First-principles data

| crystal | space group | case | observed | functional | remark | result |
|---|---|---|---|---|---|---|
| L11 PtCo | R-3m, no. 166 | AFM, alternating (10-11) planes | PtCo (P4/mmm): ordered moment 1.7 μB (powder, for Co, neutron diffraction) | DFT (PBEsol) | - | electronic density of states near the Fermi level (within about 0.4 eV) 1.690 states/eV per atom; largest atomic spin magnetic moment 1.550 Bohr magnetons; energy difference ΔE relative to the calculation started from ferromagnetic (FM) order 190.9 meV per Co atom |
| trigonal Nb2TaN3 | P-3m1, no. 164 | - | - | DFT (PBE) | - | electronic density of states near the Fermi level (within about 0.2 eV) 0.454 states/eV per atom |
| FeCo | R-3m | - | - | revTPSS | doubtful: it includes the strain energy of another functional's geometry | E_f 0.1 eV/atom |
| 2H-Ag | - | uniaxial strain ∥ [0001]: +0.5% | - | DFT (PBE) | - | electronic density of states near the Fermi level (within about 0.2 eV) 0.294 states/eV per atom; total energy per atom referenced to zero strain 0.153 meV/atom; σ (uniaxial, tension positive) 0.562 GPa |
| tetragonal InAg | P4/mmm, no. 123 | ε_biax = +3% in the (110) plane | - | DFT (PBEsol) | - | average volume per atom 20 Å^3/atom |
| trigonal ZrSSe | P3m1, no. 156 | - | ZrSSe (alloy, P-3m1): band gap 1.32 eV (optical absorption) | DFT-LDA | - | computed VBM–CBM gap 0.2 eV |
| tetragonal In2PAs | P-4m2, no. 115 | ε_biax = -1% in the (100) plane | - | PET-OMat-S (machine-learned potential) | - | total energy per atom referenced to zero strain 1.851 meV/atom; mean in-plane normal stress in the tension-positive convention -1.075 GPa |
| MgZnI4 | P2/m | - | - | DFT (PBE) | - | computed minimum direct band gap 2.386 eV |
| hexagonal InV2C | P6_3/mmc, no. 194 | - | - | r2SCAN meta-GGA | - | unit cell dimension a 3.008 Å; c 13.54 Å; density 7.160 g/cm^3; mean distance to the closest neighbouring atom 2.250 Å; shortest In–neighbor distance in the first coordination shell 2.907 Å; longest In bond length in the first coordination shell 3.008 Å |
| tetragonal NiCo3Fe4 | P4/mmm, no. 123 | uniaxial ε_[110] = +1.5%, ε⊥ = 0 | - | DFT (PBE) | - | net magnetization 2.2 μB per atom |
| SbVSe4 | - | sheet, on the lattice of SbNbSe4 | - | PBE+rVV10L | - | electronic density of states near the Fermi level (within about 0.2 eV) 0.622 states/eV per atom; spin polarization near EF 40.19 %; largest atomic spin magnetic moment 0.750 Bohr magnetons |
| trigonal Ti2S2SeTe | P3m1, no. 156 | - | - | vdW-DF-cx | - | computed VBM–CBM gap 0.0 eV |
| monoclinic Ge5Si11 | Pm, no. 6 | - | - | PBE0@PBE | - | computed minimum direct band gap 1.762 eV |
| orthorhombic VGeSi | Fdd2, no. 43 | uniaxial strain ∥ [100]: +1.5% | - | r2SCAN meta-GGA | - | unit cell dimension a 4.709 Å; unit-cell parameter b 8.446 Å; c 8.218 Å; density 6.164 g/cm^3; mean distance to the closest neighbouring atom 2.502 Å; shortest Ge–neighbor distance in the first coordination shell 2.495 Å |
| wurtzite SiGe | P6_3mc, no. 186 | uniaxial ε_[11-20] = +2.4%, ε⊥ = 0 | Si0.5Ge0.5 (diamond-type random alloy, Fd-3m): highest zone-centre phonon 490 cm⁻¹ (film, 300 K, Raman scattering) | DFT-LDA | without LO-TO splitting | highest-frequency Γ mode without LO–TO splitting 407 1/cm |
| tetragonal InYF6 | P4/mmm, no. 123 | ε_biax = +0.75% in the (110) plane | - | r2SCAN meta-GGA | - | perpendicular strain ε⊥ along the (110) normal -0.747 % |
| tetragonal TiZrSr2O6 | I4/m, no. 87 | uniaxial strain ∥ [001]: +0.5% | - | DFT (PBEsol) | - | relative permittivity εr (electronic contribution, averaged over directions) 5.376; directionally averaged long-wavelength refractive index 2.318; birefringence (ne − no) 0.016 |
| monoclinic GaB2N2P | Cm, no. 8 | - | - | GW (G0W0@PBE) | - | computed minimum direct band gap 2.598 eV |
| zinc-blende ZnS | - | (110) in-plane biaxial strain of +1.5%, no out-of-plane cell relaxation | - | DFT (PBEsol) | - | mean distance to the closest neighbouring atom 2.340 Å; shortest S–neighbor distance in the first coordination shell 2.340 Å; longest S bond length in the first coordination shell 2.347 Å |
| orthorhombic NbPF | Cmmm, no. 65 | uniaxial strain ∥ [010]: -1.2% | - | PET-MAD-S 1.6 (machine-learned potential) | - | total energy per atom referenced to zero strain 2.120 meV/atom; σ (uniaxial, tension positive) -3.536 GPa |
| Cd5S4Se | R3m | - | - | DFT (PBEsol) | - | hole effective mass mh* harmonically averaged over directions 0.290 m₀ |
| cubic perovskite ZrMgO3 | - | - | - | DFT (PBE) | - | average volume per atom 14 Å^3/atom |
| rhombohedral Sb2Se3 | - | - | Sb2Se3 (Pnma): bulk modulus 32.7 GPa (powder, pressure-volume equation of state) | SevenNet-0+D3(BJ) (machine-learned potential) | - | bulk modulus 44 GPa |
| orthorhombic AlGa4In2P7 | Imm2, no. 44 | - | - | DFT (PBEsol) | - | average volume per atom 22 Å^3/atom |